Compound	Symmetry	System	Method	Remark	Result	observed
MgZn2O3	P3m1	-	PBEsol	-	cell length a 3.231 Å; length of lattice vector c 7.868 Å; mass per unit volume 4.741 g/cm³; mean nearest-neighbour distance 1.970 Å	-
B$_{3}$NP$_{2}$	P3m1	-	GFN1-xTB (tight binding)	-	elastic constant C$_{13}$ 88.45 GPa; elastic constant C$_{33}$ 542.1 GPa; elastic constant C$_{44}$ 127.5 GPa; Poisson's ratio ν$_{H}$ in the Hill approximation 0.229; Vickers hardness (empirical model) 21.41 GPa; longitudinal wave velocity of the polycrystalline aggregate 11.60 km s⁻¹	-
Al$_{5}$PAs$_{4}$	R3m	(0001)-plane biaxial strain: -0.5%	GFN1-xTB (tight binding)	-	strain-induced change in total energy 0.468 meV per atom; average in-plane stress (tensile positive) -0.697 GPa	-
VMoS$_{2}$Se$_{2}$	P3m1	(0001)-plane biaxial strain: +1.5%	PBE+D3(BJ)	-	V/N 18.5 Å^3/atom	-
4H-SiC	-	starting from the P63mc structure	PBE	-	G$_{H}$ 184.1 GPa; aggregate Young's modulus Y (VRH) 429.3 GPa; elastic constant C$_{11}$ 485.4 GPa; elastic constant C$_{12}$ 106.1 GPa; elastic constant C$_{13}$ 53.41 GPa	Young's modulus 480 GPa (4H, single crystal, 298 K, p-type layer, doubly-clamped beams, resonant beam frequency), C11 502 GPa (hexagonal (4H, 6H), single crystal, one value given for both 4H and 6H), C12 95 GPa (hexagonal (4H, 6H), single crystal, one value given for both 4H and 6H), C13 56 GPa (hexagonal (4H, 6H), single crystal, one value given for both 4H and 6H); SiC (phase not stated): shear modulus 169 GPa (296 K, listed among synthetic fibers)
AuCuSn$_{2}$	P$\bar{3}$m1	-3.6% [0001] uniaxial strain, lateral dimensions fixed	PET-OMAD-S (machine-learned potential)	without LO-TO splitting	highest phonon wavenumber at q = 0 (without LO–TO splitting) 259 cm-1	-
Pb$_{2}$SSe	P4/mmm	uniaxially strained by +1% along [001]	PBEsol	-	average Poisson strain -0.092 %	-
Re$_{2}$Pb	I4/mmm	-	PBEsol	doubtful: the cell is unstable against strain in DFT	elastic constant C$_{11}$ 312.4 GPa; elastic constant C$_{12}$ 87.16 GPa; elastic constant C$_{13}$ 48.31 GPa; elastic constant C$_{33}$ 151.6 GPa; elastic constant C$_{44}$ -45.14 GPa	-
NaLaMn$_{2}$O$_{6}$	P4/mmm	-	PBEsol	not the ground state	cell length a 3.746 Å; length of lattice vector c 7.594 Å; mass per unit volume 5.732 g/cm³; mean nearest-neighbour distance 2.018 Å; minimum distance from La to its nearest neighbors 2.582 Å; first-shell La bond distance (max.) 2.649 Å	-
B1 PbS	-	under 8 GPa	PBEsol	-	V/N 23.1 Å^3/atom	PbS (Fm-3m) at ambient pressure: volume 25.98 Å³/atom (200 K, diffraction)
Cd$_{5}$ZnS$_{6}$	R3	-	PBE+D3(BJ)	-	electron effective mass 0.14 mₑ	-
Ba$_{3}$V$_{2}$Si$_{4}$O$_{14}$	C2	-	r2SCAN	-	magnetic moment per atom 0.17 Bohr magnetons per atom	-
KNi$_{2}$PBr	I4mm	-	WC	-	formation energy per atom -0.51 eV atom⁻¹	-
ZrCoBi	F$\bar{4}$3m	-	CHGNet 0.3.0 (machine-learned potential)	-	V/N 20.4 Å^3/atom	-
Ga$_{2}$AlSbAs$_{2}$	Imm2	-	PBE	-	formation energy per atom -0.28 eV atom⁻¹	-
CrSe$_{2}$	-	2D sheet	r2SCAN	-	calculated band-gap energy 0.00 eV	-